Y₄InN₅ [R3̄m, no. 166]
functional: PBEsol
D_calc: 6.439 g/cm^3
mean distance to the closest neighbouring atom: 2.401 Å
lattice constant a: 3.424 Å
c-axis length: 41.17 Å
average distance from the Y site to its 6 nearest neighbors: 2.414 Å

Li2Al [Cmcm]
functional: PBE
D_calc: 1.377 g/cm^3
mean distance to the closest neighbouring atom: 2.706 Å
lattice constant a: 4.600 Å
lattice constant b: 9.611 Å
c-axis length: 4.458 Å
average distance from the Al site to its 14 nearest neighbors: 2.949 Å

PtNi₄Si₁₀ [Immm, no. 71]
functional: PBE
D_calc: 5.595 g/cm^3
mean distance to the closest neighbouring atom: 2.370 Å
lattice constant a: 3.891 Å
lattice constant b: 5.576 Å
c-axis length: 19.44 Å
average distance from the Pt site to its 8 nearest neighbors: 2.494 Å

Sn₄S₃Se₃Te₂ [Pm, no. 6]
functional: PBE+D3(BJ)
D_calc: 5.706 g/cm^3
mean distance to the closest neighbouring atom: 2.687 Å
lattice constant a: 6.074 Å
lattice constant b: 3.819 Å
c-axis length: 13.34 Å
lattice angle β of the conventional cell: 90.83 degrees

Mg2PbZnTe4 [R3m]
functional: PBE
D_calc: 4.767 g/cm^3
mean distance to the closest neighbouring atom: 2.811 Å
lattice constant a: 4.568 Å
c-axis length: 48.09 Å
average distance from the Pb site to its 4 nearest neighbors: 3.159 Å

Sb₂S₃ [C2/m, no. 12]
functional: PBE+D3(BJ)
D_calc: 4.733 g/cm^3
mean distance to the closest neighbouring atom: 2.514 Å
lattice constant a: 14.01 Å
lattice constant b: 3.796 Å
c-axis length: 9.006 Å
lattice angle β of the conventional cell: 95.67 degrees
measured: Sb2S3 (orthorhombic, Pnma): density 4.6 g/cm³

ThCr2Si2-type LuIr2Si2 [I4/mmm]
functional: PBEsol
D_calc: 12.89 g/cm^3
mean distance to the closest neighbouring atom: 2.507 Å
lattice constant a: 4.022 Å
c-axis length: 9.807 Å
average distance from the Lu site to its 16 nearest neighbors: 3.124 Å
measured: a = 4.031, c = 9.807 Å (powder X-ray diffraction of crushed crystals)

Co₆FeNi₇ [P4/mmm, no. 123]
functional: PBE
D_calc: 8.725 g/cm^3
mean distance to the closest neighbouring atom: 2.447 Å
lattice constant a: 2.964 Å
c-axis length: 17.77 Å
avg. 1NN shell distance (Co site): 2.524 Å

ZrGe₃O₈ [P2/m, no. 10]
functional: PBEsol
D_calc: 5.899 g/cm^3
mean distance to the closest neighbouring atom: 1.917 Å
lattice constant a: 4.530 Å
lattice constant b: 2.979 Å
c-axis length: 9.119 Å
lattice angle β of the conventional cell: 90.32 degrees

HgZnSSe [R3m]
functional: PBEsol
D_calc: 6.555 g/cm^3
mean distance to the closest neighbouring atom: 2.405 Å
lattice constant a: 4.072 Å
average distance from the Hg site to its 4 nearest neighbors: 2.559 Å

Cs₂ZnS₂ [Ibam, no. 72]
functional: LDA
D_calc: 4.440 g/cm^3
mean distance to the closest neighbouring atom: 2.768 Å
lattice constant a: 7.002 Å
lattice constant b: 13.54 Å
c-axis length: 6.237 Å
average distance from the Zn site to its 4 nearest neighbors: 2.351 Å

Pb₄SSe₂Te [Pm, no. 6]
functional: rev-vdW-DF2
D_calc: 7.889 g/cm^3
mean distance to the closest neighbouring atom: 3.018 Å
lattice constant a: 4.421 Å
lattice constant b: 4.394 Å
c-axis length: 12.42 Å
lattice angle β of the conventional cell: 90.03 degrees

HfSi [Fm3̄m, no. 225]
functional: PBEsol
D_calc: 9.175 g/cm^3
mean distance to the closest neighbouring atom: 2.654 Å
lattice constant a: 5.308 Å
shortest interatomic distance involving Hf: 2.654 Å
measured: HfSi (FeB type, Pnma): density 10.27 g/cm³

B20 OsSi
functional: PBEsol
D_calc: 13.59 g/cm^3
mean distance to the closest neighbouring atom: 2.381 Å
lattice constant a: 4.744 Å
average distance from the Os site to its 13 nearest neighbors: 2.714 Å
measured: density 13.71 g/cm³ (FeSi type), a = 4.729 Å

InAg₇O₄ [P2/m, no. 10]
functional: PBEsol
D_calc: 7.323 g/cm^3
mean distance to the closest neighbouring atom: 2.088 Å
lattice constant a: 4.793 Å
lattice constant b: 6.083 Å
c-axis length: 7.446 Å
lattice angle β of the conventional cell: 102.7 degrees

KLaTi2O6 [Fm-3m]
functional: PBE
D_calc: 5.052 g/cm^3
mean distance to the closest neighbouring atom: 2.129 Å

ZnTe [P3m1, no. 156]
functional: r2SCAN
D_calc: 5.610 g/cm^3
mean distance to the closest neighbouring atom: 2.646 Å
lattice constant a: 4.320 Å
c-axis length: 28.28 Å
average distance from the Te site to its 4 nearest neighbors: 2.647 Å
measured: ZnTe (F-43m): density 5.6 g/cm³

PdFe2 [Fmmm]
functional: PBE
D_calc: 9.105 g/cm^3
mean distance to the closest neighbouring atom: 2.616 Å
lattice constant b: 3.750 Å
average distance from the Pd site to its 8 nearest neighbors: 2.667 Å

TiSi2C3 [P3m1]
functional: r²SCAN+rVV10
D_calc: 3.650 g/cm^3
mean distance to the closest neighbouring atom: 1.828 Å
lattice constant a: 2.856 Å
c-axis length: 9.025 Å
avg. 1NN shell distance (Ti site): 2.118 Å

W₂Ta₂Ge₃Si₅ [Pm, no. 6]
functional: PBEsol
D_calc: 10.45 g/cm^3
mean distance to the closest neighbouring atom: 2.649 Å
lattice constant a: 4.658 Å
lattice constant b: 4.623 Å
c-axis length: 8.027 Å
lattice angle β of the conventional cell: 90.53 degrees

Pb₂Zn₂SSe₃ [Pm, no. 6]
functional: r2SCAN
D_calc: 6.365 g/cm^3
mean distance to the closest neighbouring atom: 2.518 Å
lattice constant a: 7.036 Å
lattice constant b: 4.073 Å
c-axis length: 7.775 Å
lattice angle β of the conventional cell: 107.6 degrees

Sb₂TiScO₆ [Pmm2, no. 25]
functional: PBEsol
D_calc: 5.375 g/cm^3
mean distance to the closest neighbouring atom: 1.969 Å
lattice constant a: 3.778 Å
lattice constant b: 7.549 Å
c-axis length: 4.683 Å
average distance from the Sc site to its 5 nearest neighbors: 2.044 Å

Ta₂W₂C₃N [Fmm2, no. 42]
functional: PBE
D_calc: 14.81 g/cm^3
mean distance to the closest neighbouring atom: 2.208 Å
lattice constant a: 5.733 Å
lattice constant b: 5.932 Å
c-axis length: 10.28 Å
average distance from the Ta site to its 6 nearest neighbors: 2.254 Å

Pt3Al [Pm-3m], +1.5% uniaxial strain along [110]
functional: PBEsol
D_calc: 17.44 g/cm^3
mean distance to the closest neighbouring atom: 2.730 Å
distance from aluminum to the closest atom in its first coordination shell: 2.730 Å
distance from Al to its farthest first-shell neighbor: 2.777 Å
mean transverse strain ε_trans: -0.451 %
measured: unstrained Pt3Al (phase not stated): density 17.453 g/cm³ (X-ray)

Cu3Au-type TiPt₃, ε_biax = +0.5% in the (110) plane
functional: PBEsol
D_calc: 17.64 g/cm^3
mean distance to the closest neighbouring atom: 2.746 Å
distance from titanium to the closest atom in its first coordination shell: 2.746 Å
distance from Ti to its farthest first-shell neighbor: 2.770 Å
strain perpendicular to the (110) plane: -0.370 %

zinc-blende BP [F-43m], +0.8% biaxial strain in the (001) plane
functional: PBE
D_calc: 2.917 g/cm^3
mean distance to the closest neighbouring atom: 1.977 Å
distance from phosphorus to the closest atom in its first coordination shell: 1.977 Å
distance from P to its farthest first-shell neighbor: 1.977 Å
strain perpendicular to the (001) plane: -0.344 %
measured: unstrained BP (cubic, F-43m): density 2.9 g/cm³ (298 K)

Sc6InSnC2 [Fm-3m], -2% uniaxial strain along [110]
functional: PBE
D_calc: 4.751 g/cm^3
mean distance to the closest neighbouring atom: 2.434 Å
distance from scandium to the closest atom in its first coordination shell: 2.251 Å
distance from Sc to its farthest first-shell neighbor: 2.275 Å
mean transverse strain ε_trans: 0.373 %

Nb [Fm3̄m, no. 225]
functional: r2SCAN
D_calc: 8.278 g/cm^3
mean distance to the closest neighbouring atom: 2.976 Å
lattice constant a: 4.209 Å
average distance from the Nb site to its 12 nearest neighbors: 2.976 Å
measured: Nb (bc cubic, Im-3m): density 8.57 g/cm³ (293 K)

MgMn [Pm3̄m, no. 221]
functional: PBEsol
remark: not the ground state
D_calc: 4.016 g/cm^3
mean distance to the closest neighbouring atom: 2.771 Å
lattice constant a: 3.200 Å
average distance from the Mn site to its 8 nearest neighbors: 2.771 Å

TiMoS₃Te [P3m1, no. 156]
functional: PBE+D3(BJ)
D_calc: 5.305 g/cm^3
mean distance to the closest neighbouring atom: 2.467 Å
lattice constant a: 3.253 Å
c-axis length: 12.56 Å
average distance from the Ti site to its 3 nearest neighbors: 2.357 Å

Pb3TiO5 [I4/mcm]
functional: PBEsol
D_calc: 9.043 g/cm^3
mean distance to the closest neighbouring atom: 2.127 Å
lattice constant a: 6.911 Å
c-axis length: 11.53 Å
avg. 1NN shell distance (Pb site): 2.772 Å

FeSi-type RuSi [P2₁3, no. 198], ε_biax = +2.4% in the (001) plane
functional: PBEsol
D_calc: 8.114 g/cm^3
mean distance to the closest neighbouring atom: 2.387 Å
distance from ruthenium to the closest atom in its first coordination shell: 2.387 Å
distance from Ru to its farthest first-shell neighbor: 2.914 Å
strain perpendicular to the (001) plane: -2.318 %
measured: unstrained RuSi (cubic, T^4, P213): density 8.3 g/cm³